{"formula": "zinc-blende InP", "sg": "F-43m", "xc": "LDA", "volume [Å³/atom]": 24.9, "observed": "volume 25.27 Å³/atom (diffraction)"}
{"formula": "Mg3GeO4", "sg": "No. 65", "xc": "PBE+D3(BJ)", "volume [Å³/atom]": 10.6}
{"formula": "CSi7", "sg": "No. 146", "xc": "r2SCAN", "volume [Å³/atom]": 15.9}
{"formula": "rutile magnesium fluoride", "case": "(001) biaxial strain, ε = -1%", "xc": "PBE+D3(BJ)", "volume [Å³/atom]": 11.0, "observed": "unstrained MgF2 (P42/mnm): volume 10.87 Å³/atom (diffraction)"}
{"formula": "Ga2AsSb", "sg": "P3m1", "xc": "PBE+D3", "volume [Å³/atom]": 26.6}
{"formula": "hafnium tungsten oxide (HfWO5)", "sg": "No. 31", "case": "pressurized to 8 GPa", "xc": "TPSS", "volume [Å³/atom]": 13.9}
{"formula": "lithium calcium antimonide (LiCaSb)", "sg": "No. 129", "case": "(001) biaxial strain, ε = +3%", "xc": "PBEsol", "volume [Å³/atom]": 25.0}
{"formula": "pyrite-type platinum diarsenide", "xc": "PBEsol", "volume [Å³/atom]": 17.9, "observed": "volume 17.70 Å³/atom (diffraction)"}
{"formula": "ZrTaMo2Si4", "sg": "Pmm2", "xc": "r2SCAN", "volume [Å³/atom]": 15.8}
{"formula": "zirconium disulfide (ZrS2)", "sg": "No. 205", "xc": "PET-OMAD-S (machine-learned potential)", "volume [Å³/atom]": 20.6}
{"formula": "hafnium aluminum carbide (Hf3Al3C5)", "sg": "No. 194", "case": "(10-10) biaxial strain, ε = +1%", "xc": "SevenNet-l3i5 (machine-learned potential)", "volume [Å³/atom]": 12.2}
{"formula": "Pd2CaPAs", "sg": "No. 99", "xc": "PBE", "volume [Å³/atom]": 18.4}
{"formula": "Mg2CrSeO8", "sg": "Amm2", "xc": "PBE+U", "volume [Å³/atom]": 12.8}
{"formula": "ScGaAl2N4", "sg": "Cm", "case": "-4.5% uniaxial strain along [010]", "xc": "PBEsol", "volume [Å³/atom]": 11.3}
{"formula": "ordered Mg0.5Zn0.5O", "sg": "No. 115", "xc": "PBE", "volume [Å³/atom]": 12.3}
{"formula": "ordered InGa0.5Al0.5S3", "sg": "No. 187", "case": "pressurized to 2 GPa", "xc": "PBE", "volume [Å³/atom]": 21.0}